First-principles data

m-HfO₂ was studied in revTPSS, where its mean atomic volume equals 11.4 A^3/atom. In experiments on HfO2 (P21/c), the volume is 11.53 Å³/atom (diffraction).